First-principles data

Experimentally, TiO2 (phase not stated) has a band gap of 3.0 eV (bulk). At the HSEsol level, tetragonal TiO2 (P42/nmc) shows a calculated energy band gap of 3.92 eV. According to LAK, trigonal CaH12O6Br2 (P321) (+1% uniaxial strain along [0001]) has a calculated energy band gap of 4.50 eV. At the GLLB-SC level, rhombohedral VTaLi2O6 (R3) (+3% uniaxial strain along [0001], other dimensions held) shows a calculated energy band gap of 3.90 eV. At the mBJ level, SnGeO4 (Cmmm) (+1.5% uniaxial strain along [001]) shows a calculated energy band gap of 2.80 eV. At the HSE06 level, monoclinic Cu7LiO4 (C2/m) shows a calculated energy band gap of 2.43 eV. At the HSE06 level, tetragonal Hf2PbBaO6 (P4/mmm) shows a calculated energy band gap of 4.74 eV. In the lab, unstrained AgCl (Fm-3m) shows a band gap of 3.0 eV. At the LDA level, rock-salt AgCl (Fm-3m) (-0.8% uniaxial strain along [001]) shows a calculated energy band gap of 0.58 eV. At the SCAN level, TiWMoC2 (R3m) shows a calculated energy band gap of 0.00 eV. Measurements on Mg0.5Zn0.5O (alloy) find a band gap of 4.5 eV (film, metastable solid solution). At the HSE06 level, MgZnO2 (P3m1) (P3m1 order with 50% unlike pairs) shows a calculated energy band gap of 3.40 eV. According to HSE06@PBE, monoclinic Ge3Si3N8 (Pm) (-0.75% uniaxial strain along [100]) has a calculated energy band gap of 4.86 eV. Experimentally, SiO2 (amorphous, fused silica) has a band gap of 9.0 eV (298 K). According to PBE0, alpha-cristobalite SiO2 has a calculated energy band gap of 8.12 eV. At the PBE level, monoclinic WTa3Hf2C6 (C2) (-1% uniaxial strain along [100]) shows a calculated energy band gap of 0.00 eV.